With MACE-MPA-0 (machine-learned potential), we obtain for Zr₂HfCN₂ [P3m1, no. 156] a shear modulus (Hill average) of 162.2 GPa, a Young's modulus (Hill average) of 402.7 GPa, an elastic constant C11 of 472.5 GPa, an elastic constant C12 of 149.2 GPa, an elastic constant C13 of 163.9 GPa and an elastic constant C33 of 436.9 GPa. Experiment gives SiO2 (P42/mnm) a shear modulus of 220 GPa (stishovite, 298 K, Voigt-Reuss-Hill average), a Young's modulus of 536.2 GPa (single crystal, Hill average of measured single-crystal constants), a C11 of 453 GPa (stishovite (rutile structure), 298 K), a C12 of 207 GPa (stishovite, Brillouin scattering) and a C13 of 203 GPa (stishovite (rutile structure), 298 K). Calculations on stishovite (SiO2) [P42/mnm] with GGA-PBEsol yield a shear modulus (Hill average) of 211.5 GPa, a Young's modulus (Hill average) of 511.8 GPa, an elastic constant C11 of 424.5 GPa, an elastic constant C12 of 200.5 GPa and an elastic constant C13 of 184.7 GPa. Calculations on SrMg2P2 [P-3m1] with GGA-PBE yield a shear modulus (Hill average) of 40.98 GPa, a Young's modulus (Hill average) of 98.30 GPa, an elastic constant C11 of 109.9 GPa, an elastic constant C12 of 32.16 GPa and an elastic constant C13 of 26.99 GPa. Calculations on Pd4Ni4Ge3Si5 [Pm] with MACE-MPA-0 (machine-learned potential) yield a shear modulus (Hill average) of 57.41 GPa and a Young's modulus (Hill average) of 151.3 GPa. Experiment gives CoAl (Pm-3m) a Young's modulus of 294 GPa (B2). Calculations on B2 CoAl with PET-OMat-S (machine-learned potential) yield a shear modulus (Hill average) of 101.8 GPa, a Young's modulus (Hill average) of 256.0 GPa, an elastic constant C11 of 260.2 GPa, an elastic constant C12 of 133.9 GPa and an elastic constant C44 of 140.2 GPa. In experiments on NbN (hexagonal epsilon-NbN, P63/mmc), the shear modulus is 200.5 GPa (ceramic, 300 K, ultrasonic interferometry). In experiments on NbN (hexagonal), the Young's modulus is 480 GPa. Calculations on δ′-NbN [P6₃/mmc, no. 194] with PET-OMAD-S (machine-learned potential) yield a shear modulus (Hill average) of 171.6 GPa, a Young's modulus (Hill average) of 430.9 GPa, an elastic constant C11 of 504.8 GPa, an elastic constant C12 of 194.7 GPa, an elastic constant C13 of 178.5 GPa and an elastic constant C33 of 534.9 GPa. Experimentally, GeTe (R3m) has a shear modulus of 20 GPa (resonant ultrasound spectroscopy at room temperature) and a Young's modulus of 50.9 GPa (resonant ultrasound spectroscopy at room temperature). Calculations on cubic GeTe [Fm3̄m, no. 225] with GGA-PBEsol yield a shear modulus (Hill average) of 46.34 GPa, a Young's modulus (Hill average) of 109.2 GPa, an elastic constant C11 of 175.7 GPa, an elastic constant C12 of -3.14 GPa and an elastic constant C44 of 28.87 GPa. Calculations on WZrTi₂Si₈ [Amm2, no. 38] with PET-MAD-S 1.6 (machine-learned potential) yield a shear modulus (Hill average) of 84.88 GPa, a Young's modulus (Hill average) of 211.9 GPa, a Poisson's ratio (Hill average) of 0.248, a longitudinal speed of sound in a polycrystal of 6.697 km/s, a transverse speed of sound in a polycrystal of 3.877 km/s and an elastic Debye temperature of 524.3 K. With PET-MAD-S 1.6 (machine-learned potential), we obtain for Th₃Al₂ [P4/mbm, no. 127] a shear modulus (Hill average) of 21.12 GPa, a Young's modulus (Hill average) of 56.32 GPa, an elastic constant C11 of 105.2 GPa, an elastic constant C12 of 37.35 GPa, an elastic constant C13 of 56.95 GPa and an elastic constant C33 of 52.28 GPa. Calculations on CaHgFe₄O₈ [R3m, no. 160] with PET-OMat-S (machine-learned potential) yield a shear modulus (Hill average) of 50.28 GPa, a Young's modulus (Hill average) of 132.8 GPa, an elastic constant C11 of 199.1 GPa, an elastic constant C12 of 90.79 GPa, an elastic constant C13 of 82.79 GPa and an elastic constant C33 of 198.0 GPa. In experiments on InP (F-43m), the shear modulus is 34 GPa, the Young's modulus is 89 GPa, the C11 is 102.2 GPa (single crystal, 298 K), the C12 is 57.6 GPa (single crystal, 298 K) and the C44 is 45.6 GPa (zincblende, 300 K). Calculations on zinc blende InP [F4̄3m, no. 216] with GGA-PBE yield a shear modulus (Hill average) of 31.76 GPa, a Young's modulus (Hill average) of 81.04 GPa, an elastic constant C11 of 88.09 GPa, an elastic constant C12 of 46.41 GPa and an elastic constant C44 of 42.12 GPa. With PET-OMat-S (machine-learned potential), we obtain for Sc₅Y₂N₇ [R3̄m, no. 166] a shear modulus (Hill average) of 136.8 GPa, a Young's modulus (Hill average) of 327.6 GPa, an elastic constant C11 of 363.3 GPa, an elastic constant C12 of 94.43 GPa, an elastic constant C13 of 81.73 GPa and an elastic constant C33 of 379.9 GPa. With GGA-PBE, we obtain for zinc blende Sn₀.₅Ge₀.₅ a shear modulus (Hill average) of 28.98 GPa, a Young's modulus (Hill average) of 71.84 GPa, an elastic constant C11 of 74.01 GPa, an elastic constant C12 of 31.96 GPa, an elastic constant C44 of 35.92 GPa and a Poisson's ratio (Hill average) of 0.240. With PET-OMAD-S (machine-learned potential), we obtain for Rb₂WCl₆ [Fm3̄m, no. 225] a shear modulus (Hill average) of 8.53 GPa, a Young's modulus (Hill average) of 21.03 GPa, an elastic constant C11 of 21.09 GPa, an elastic constant C12 of 9.17 GPa, an elastic constant C44 of 10.84 GPa and a Poisson's ratio (Hill average) of 0.233. With PET-OMat-S (machine-learned potential), we obtain for SnSi5 [P3m1] a shear modulus (Hill average) of 47.39 GPa, a Young's modulus (Hill average) of 117.0 GPa, an elastic constant C11 of 142.0 GPa, an elastic constant C12 of 40.44 GPa, an elastic constant C13 of 35.02 GPa and an elastic constant C33 of 156.6 GPa. Calculations on ReCoGe₂ [P2₁, no. 4] with PET-OMat-S (machine-learned potential) yield a shear modulus (Hill average) of 72.69 GPa and a Young's modulus (Hill average) of 190.8 GPa. Experimentally, ZnSe (F-43m) has a shear modulus of 29 GPa (polycrystal, 298 K), a Young's modulus of 69 GPa, a C11 of 81 GPa (cubic ZnS structure), a C12 of 48.8 GPa (298 K) and a C44 of 40.5 GPa (cubic). Calculations on sphalerite ZnSe with PBE+D3 yield a shear modulus (Hill average) of 28.11 GPa, a Young's modulus (Hill average) of 73.55 GPa, an elastic constant C11 of 86.82 GPa, an elastic constant C12 of 52.57 GPa and an elastic constant C44 of 39.17 GPa. In the lab, Ni (Fm-3m) shows a shear modulus of 76 GPa (electroformed), a Young's modulus of 210 GPa (fcc), a C11 of 248.1 GPa (fcc, 298 K), a C12 of 147.3 GPa (cubic, single crystal, 298 K), a C44 of 123.5 GPa (10 MHz pulse-echo) and a Poisson's ratio of 0.31 (293 K). With MEAM (force field), we obtain for fcc Ni a shear modulus (Hill average) of 93.13 GPa, a Young's modulus (Hill average) of 239.8 GPa, an elastic constant C11 of 261.7 GPa, an elastic constant C12 of 151.2 GPa, an elastic constant C44 of 132.1 GPa and a Poisson's ratio (Hill average) of 0.287. With MACE-MPA-0 (machine-learned potential), we obtain for GaBP2 [P-4m2] a shear modulus (Hill average) of 50.26 GPa, a Young's modulus (Hill average) of 128.4 GPa, an elastic constant C11 of 155.4 GPa, an elastic constant C12 of 39.05 GPa, an elastic constant C13 of 78.76 GPa and an elastic constant C33 of 179.7 GPa. In the lab, NbP (I41md) shows a C11 of 350 GPa (tetragonal non-centrosymmetric, single crystal, 77 K, ultrasound pulse-echo) and a C33 of 280 GPa (tetragonal, 1.8 K, ultrasound pulse-echo with density). Calculations on NbP [I4₁md, no. 109] with GGA-PBEsol yield a shear modulus (Hill average) of 115.6 GPa, a Young's modulus (Hill average) of 291.6 GPa, an elastic constant C11 of 348.6 GPa, an elastic constant C12 of 167.1 GPa, an elastic constant C13 of 134.6 GPa and an elastic constant C33 of 280.0 GPa. With MACE-MPA-0 (machine-learned potential), we obtain for Sr₄As₂O [I4/mmm, no. 139] a shear modulus (Hill average) of 28.78 GPa, a Young's modulus (Hill average) of 72.03 GPa, an elastic constant C11 of 101.2 GPa, an elastic constant C12 of 23.85 GPa, an elastic constant C13 of 26.01 GPa and an elastic constant C33 of 81.70 GPa. In experiments on Ni3Al (Pm-3m), the shear modulus is 77 GPa (γ', polycrystalline average), the Young's modulus is 200 GPa, the C11 is 224.3 GPa (cubic, single crystal), the C12 is 148 GPa (γ') and the C44 is 125.8 GPa (cubic L12, single crystal). With MACE-MPA-0 (machine-learned potential), we obtain for γ′-Ni3Al [Pm-3m] a shear modulus (Hill average) of 75.22 GPa, a Young's modulus (Hill average) of 195.2 GPa, an elastic constant C11 of 207.8 GPa, an elastic constant C12 of 136.8 GPa and an elastic constant C44 of 123.7 GPa. Calculations on MgBe₂As₂ [P3̄m1, no. 164] with CHGNet 0.3.0 (machine-learned potential) yield a shear modulus (Hill average) of 12.63 GPa, a Young's modulus (Hill average) of 36.11 GPa, an elastic constant C11 of 116.5 GPa, an elastic constant C12 of 66.78 GPa, an elastic constant C13 of 71.49 GPa and an elastic constant C33 of 119.3 GPa. With GFN1-xTB (tight binding), we obtain for InGaAlP3 [Imm2] a shear modulus (Hill average) of 33.67 GPa, a Young's modulus (Hill average) of 87.39 GPa, a Poisson's ratio (Hill average) of 0.298, a Vickers hardness (empirical estimate) of 5.085 GPa, a longitudinal speed of sound in a polycrystal of 5.665 km/s and a transverse speed of sound in a polycrystal of 3.041 km/s.